First-principles data

We ran GGA-PBEsol on ScAcTeO6 (space group P312) (uniaxially strained by -1% along [0001]) and found that its mean atomic volume is 14.5 Å³ per atom.
When W3Ti (space group Fm-3m) is calculated with DFT-LDA, the mean atomic volume is 15.1 Å³ per atom.
When ZrBe2 (space group P6/mmm) is calculated with MS-B86bl, the mean atomic volume is 13.7 Å³ per atom.
We ran optB88-vdW on HfSnSSe3 (space group P3m1) (at 1.5 GPa) and found that its mean atomic volume is 24.4 Å³ per atom.
We ran HSE on famatinite Cu3SbS4 (space group I-42m) (uniaxially strained by -2% along [100]) and found that its mean atomic volume is 19.6 Å³ per atom. As measured, unstrained Cu3SbS4 (I-42m) has a volume of 19.55 Å³/atom (diffraction).
We ran OFR2 on Ga3Sc5N8 (space group Pmmm) and found that its mean atomic volume is 10.7 Å³ per atom.
When BaPdIn (space group P-6m2) is calculated with SG4, the mean atomic volume is 28.9 Å³ per atom.
When Cd3MgAs8 (space group C222) is calculated with GGA-PBEsol, the mean atomic volume is 24.4 Å³ per atom.